First-principles data

GeTiO4 [P312], -0.5% biaxial strain in the (0001) plane / rigid-ion Morse (force field) (remark: doubtful) / atomic volume 21.9 A^3/atom
PdAuSn8 [C222, #21], uniaxial strain ε = +1.6% along [010] / r2SCAN / density of states N(E) averaged over approximately E_F ± 0.2 eV 0.374 states/eV per atom / total energy per atom referenced to zero strain 0.606 meV atom⁻¹ / uniaxial tensile stress (negative in compression) 0.395 GPa
ordered Sn0.5Ge0.5O2 [Pmn21, #31], uniaxial strain ε = +1.5% along [100] / PBEsol / hole effective mass (harmonic mean over directions) 1.437 m_e / total energy per atom referenced to zero strain 2.242 meV atom⁻¹ / uniaxial tensile stress (negative in compression) 4.539 GPa
Ruddlesden-Popper Sr2SnO4 [I4/mmm, #139] / PET-OMAD-S (machine-learned potential) (remark: without LO-TO splitting) / highest optical phonon frequency at Γ 698 cm^-1
BiVO3 [P4mm, #99] / MACE-MPA-0 (machine-learned potential) (remark: without LO-TO splitting) / highest optical phonon frequency at Γ 545 cm^-1
rock-salt ScN [Fm-3m, #225] / PET-OMat-S+D3(BJ) (machine-learned potential) / atomic volume 11.2 A^3/atom; vs lab value: volume 10.94 Å³/atom (diffraction)
CaRuO2Se [P4/mmm, #123] / r2SCAN (remark: doubtful) / near-E_F spin polarization 32.77 % / highest spin moment of any atom 0.572 μB
AgInSn [F-43m, #216] / PBE+D3(BJ) (remark: without LO-TO splitting) / highest optical phonon frequency at Γ 132 cm^-1
Ti3TaCo12 [R-3m, #166] / SevenNet-0 (machine-learned potential) / atomic volume 11.8 A^3/atom
Nd2CuO4 [I4/mmm, #139], +0.75% (001) biaxial strain / PBEsol / density of states N(E) averaged over approximately E_F ± 0.2 eV 1.686 states/eV per atom / near-E_F spin polarization 95.38 % / highest spin moment of any atom 2.754 μB / total energy per atom referenced to zero strain 1.784 meV atom⁻¹ / average in-plane normal stress (+ tensile, − compressive) 2.990 GPa; vs lab value: Nd2CuO4 (I4/mmm): ordered moment 1.3 μB (for Nd, roughly, at 0.4 K, by neutron scattering, on a single crystal)
cristobalite-type BPO4 / PBE / ε(0) 4.9
ordered VS0.5Se1.5 [P3m1, #156], in the W2SSe3 lattice / PBE+D3(BJ) / total magnetic moment per atom 0.29 Bohr magnetons per atom